Simulation summary

- TaNb2VO10 (Pm), -2.25% biaxial strain in the (001) plane, other dimensions held: PBEsol theoretical band gap 1.69 eV
- Ga2AlN3 (P3m1), at 6 GPa: HSE06@PBE theoretical band gap 3.68 eV [measured: Ga2AlN3 (alloy, P63mc): band gap 4.09 eV (film, photoluminescence peak)]
- Mo3Se5S, two-dimensional (2D) nanosheet, +1.5% biaxial strain in its plane: GFN1-xTB (tight binding) theoretical band gap 1.08 eV
- VSSe, two-dimensional (2D) nanosheet, -1% biaxial strain in its plane: PBE (remark: doubtful: the gap is so narrow that the bands may be crossed or inverted) theoretical band gap 0.08 eV
- In2TeSe, two-dimensional (2D) nanosheet, +2% biaxial strain in its plane: PBEsol theoretical band gap 1.36 eV
- MgCd3Zn3Se7 (R3m), +4.5% biaxial strain in the (0001) plane: LDA theoretical band gap 0.72 eV
- YGe2SbTe5 (P3m1), +0.8% uniaxial strain along [0001]: rev-vdW-DF2 theoretical band gap 0.52 eV
- lisitsynite (KBSi2O6), +3% uniaxial strain along [001]: HSE06@PBE theoretical band gap 7.29 eV
- SiSn (I-4m2), at 3 GPa: r²SCAN theoretical band gap 0.00 eV
- AlB2N3 (Fmm2), at 1 GPa: rVV10 theoretical band gap 2.83 eV
- TiO2 (Pnma), +1.5% biaxial strain in the (001) plane: PBE theoretical band gap 2.67 eV [measured: unstrained TiO2 (anatase, I41/amd): band gap 3.23 eV]
- Ba3SiSe (P3m1): vdW-DF-cx theoretical band gap 0.50 eV
- WMoS2Se2 (P3m1), -2.4% biaxial strain in the (0001) plane: rev-vdW-DF2 theoretical band gap 0.78 eV [measured: WMoS2Se2 (alloy, P63/mmc): optical gap 1.74 eV (nanostructure, UV-Vis absorbance)]
- Mg8S5Se3 (P3m1): TPSS theoretical band gap 2.91 eV
- TiW4 (Fmmm), -0.8% biaxial strain in the (001) plane: PBE theoretical band gap 0.00 eV
- Mo3ReS8 (Pmm2), -0.5% uniaxial strain along [100]: PBE+D3(BJ) theoretical band gap 0.00 eV
- CuPt-ordered Ga2PAs (R3m): LDA theoretical band gap 0.98 eV [measured: Ga2PAs (alloy, F-43m): band gap 2.0 eV (300 K)]
- α-quartz SiO2 (P3121), +3% biaxial strain in the (11-20) plane, other dimensions held: r²SCAN theoretical band gap 6.06 eV [measured: unstrained SiO2 (quartz, P3121): band gap 9.3 eV (single crystal, 298 K, indirect)]
- Be12Hf (I4/mmm): LAK theoretical band gap 0.00 eV
- LiGaF4 (R-3m): PBE+D3(BJ) theoretical band gap 4.27 eV
- wurtzite LiBr: GW (G0W0@PBE) theoretical band gap 7.35 eV [measured: LiBr (NaCl structure, Fm-3m): band gap 7.6 eV]
- Al3As2Sb (Imm2): LDA theoretical band gap 1.09 eV
- In5PAs4 (Cm): AM05 theoretical band gap 0.00 eV
- MnCo3 (P2/m): WC theoretical band gap 0.00 eV